{"formula": "Ti4Ru2CN", "sg": "P-3m1, No. 164", "xc": "SevenNet-0 (machine-learned potential)", "lowest optical-branch frequency at the BZ center (negative for an imaginary mode) [cm⁻¹]": 61.79}
{"formula": "TiWS3Se", "sg": "P3m1", "xc": "GFN1-xTB (tight binding)", "lowest optical-branch frequency at the BZ center (negative for an imaginary mode) [cm⁻¹]": 17.74}
{"formula": "germanium monotelluride", "case": "ultrathin sheet, biaxially strained in plane by +0.5%", "xc": "SevenNet-0 (machine-learned potential)", "lowest optical-branch frequency at the BZ center (negative for an imaginary mode) [cm⁻¹]": 55.17}
{"formula": "NiAs-type nickel monosulfide", "case": "(0001) plane strained biaxially by +2%", "xc": "RPBE", "lowest optical-branch frequency at the BZ center (negative for an imaginary mode) [cm⁻¹]": 58.57}
{"formula": "γ-silicon nitride", "sg": "Fd-3m, No. 227", "xc": "GGA-PBEsol", "lowest optical-branch frequency at the BZ center (negative for an imaginary mode) [cm⁻¹]": 309.4, "ε∞ (isotropic average)": 5.302, "orientationally averaged refractive index in the long-wavelength limit": 2.303, "birefringence Δn (ne − no)": 0.000, "lab value": "Si3N4 (P63/m): electronic permittivity = 4; Si3N4 (amorphous): refractive index = 2.05 (298 K)"}
{"formula": "HfSSe", "sg": "P3m1, No. 156", "case": "(0001) plane strained biaxially by -3%", "xc": "DFT-LDA", "lowest optical-branch frequency at the BZ center (negative for an imaginary mode) [cm⁻¹]": 117.9}
{"formula": "Ge5Si3", "sg": "P3m1, No. 156", "xc": "CHGNet 0.3.0 (machine-learned potential)", "lowest optical-branch frequency at the BZ center (negative for an imaginary mode) [cm⁻¹]": 25.25}
{"formula": "silver orthoarsenate", "sg": "P-43n, No. 218", "case": "using the Ag3PO4 cell parameters", "xc": "GGA-PBEsol", "lowest optical-branch frequency at the BZ center (negative for an imaginary mode) [cm⁻¹]": -35.58}
{"formula": "In2SeS", "case": "ultrathin sheet", "xc": "DFT-LDA", "lowest optical-branch frequency at the BZ center (negative for an imaginary mode) [cm⁻¹]": 40.23}
{"formula": "PdTe2", "sg": "P-3m1", "case": "-3% biaxial strain in the (0001) plane", "xc": "GGA-PBE", "lowest optical-branch frequency at the BZ center (negative for an imaginary mode) [cm⁻¹]": 82.58}
{"formula": "calcium orthostannate", "sg": "Pbam, No. 55", "case": "-1.5% [001] uniaxial strain", "xc": "rigid-ion Morse (force field)", "lowest optical-branch frequency at the BZ center (negative for an imaginary mode) [cm⁻¹]": 94.37}
{"formula": "magnesium silicon nitride", "sg": "R3m, No. 160", "xc": "BLYP", "lowest optical-branch frequency at the BZ center (negative for an imaginary mode) [cm⁻¹]": 209.9}
{"formula": "NbSeTe", "case": "ultrathin sheet", "xc": "PET-OMat-S (machine-learned potential)", "lowest optical-branch frequency at the BZ center (negative for an imaginary mode) [cm⁻¹]": 59.25}
{"formula": "Ga2TeSe", "sg": "R3m, No. 160", "case": "3 GPa", "xc": "PBE+D3(BJ)", "lowest optical-branch frequency at the BZ center (negative for an imaginary mode) [cm⁻¹]": 51.25}
{"formula": "GaAl3S4", "sg": "I-42m", "xc": "MACE-MPA-0 (machine-learned potential)", "lowest optical-branch frequency at the BZ center (negative for an imaginary mode) [cm⁻¹]": -127.0}
{"formula": "hexagonal-diamond Ge", "sg": "P63/mmc", "xc": "MACE-MPA-0+D3(BJ) (machine-learned potential)", "lowest optical-branch frequency at the BZ center (negative for an imaginary mode) [cm⁻¹]": 73.49}
{"formula": "beta-silicon carbide", "case": "+2% [001] uniaxial strain", "xc": "GGA-PBEsol", "lowest optical-branch frequency at the BZ center (negative for an imaginary mode) [cm⁻¹]": 792.1}
{"formula": "TaRuRhCo", "sg": "Pmmm, No. 47", "xc": "GGA-PBE", "lowest optical-branch frequency at the BZ center (negative for an imaginary mode) [cm⁻¹]": 127.5}
{"formula": "IrPt3Si4", "sg": "I4mm, No. 107", "xc": "MACE-MPA-0 (machine-learned potential)", "lowest optical-branch frequency at the BZ center (negative for an imaginary mode) [cm⁻¹]": 67.09}
{"formula": "MgCd2HgSe4", "sg": "Amm2, No. 38", "xc": "GGA-PBE", "lowest optical-branch frequency at the BZ center (negative for an imaginary mode) [cm⁻¹]": 24.74}
{"formula": "GaBP2", "sg": "P3m1, No. 156", "case": "(0001) plane strained biaxially by -0.8%", "xc": "GGA-PBEsol", "lowest optical-branch frequency at the BZ center (negative for an imaginary mode) [cm⁻¹]": 114.7}
{"formula": "TiWO5", "sg": "I4mm, No. 107", "xc": "PET-MAD-S 1.6 (machine-learned potential)", "lowest optical-branch frequency at the BZ center (negative for an imaginary mode) [cm⁻¹]": -176.6}
{"formula": "TiTa", "sg": "Cmmm", "case": "+1% biaxial strain in the (001) plane", "xc": "SevenNet-0 (machine-learned potential)", "lowest optical-branch frequency at the BZ center (negative for an imaginary mode) [cm⁻¹]": 58.94}
{"formula": "alpha-quartz SiO2", "sg": "P3221", "xc": "GGA-PBEsol", "lowest optical-branch frequency at the BZ center (negative for an imaginary mode) [cm⁻¹]": 121.3, "ε∞ (isotropic average)": 2.481, "lab value": "electronic permittivity = 2.4 (α-quartz)"}
{"formula": "Ge3S2Se", "sg": "Immm, No. 71", "xc": "PET-OMat-S (machine-learned potential)", "lowest optical-branch frequency at the BZ center (negative for an imaginary mode) [cm⁻¹]": -126.1}
{"formula": "pyrochlore Lu2Zr2O7", "xc": "r2SCAN+D3(BJ)", "lowest optical-branch frequency at the BZ center (negative for an imaginary mode) [cm⁻¹]": 26.76}
{"formula": "RbInBr4", "sg": "P21/c, No. 14", "xc": "PET-OMat-S (machine-learned potential)", "lowest optical-branch frequency at the BZ center (negative for an imaginary mode) [cm⁻¹]": -25.96}
{"formula": "hafnium germanate", "sg": "Pmmn, No. 59", "xc": "MACE-MPA-0 (machine-learned potential)", "remark": "doubtful: it relaxed to a cell whose proportions differ from the given one's by over 8%", "lowest optical-branch frequency at the BZ center (negative for an imaginary mode) [cm⁻¹]": -113.7}
{"formula": "InGa4ScN6", "sg": "P3m1, No. 156", "xc": "MACE-MPA-0 (machine-learned potential)", "lowest optical-branch frequency at the BZ center (negative for an imaginary mode) [cm⁻¹]": 44.81}
{"formula": "SiGe", "sg": "P-3m1, No. 164", "case": "(0001) plane strained biaxially by -1.2%", "xc": "GFN1-xTB (tight binding)", "lowest optical-branch frequency at the BZ center (negative for an imaginary mode) [cm⁻¹]": 46.44}
{"formula": "bismuth monochloride", "sg": "C2/m, No. 12", "xc": "rVV10", "lowest optical-branch frequency at the BZ center (negative for an imaginary mode) [cm⁻¹]": 27.91}
{"formula": "CaIn2ZrO6", "sg": "R32, No. 155", "xc": "MACE-MPA-0 (machine-learned potential)", "lowest optical-branch frequency at the BZ center (negative for an imaginary mode) [cm⁻¹]": -279.7}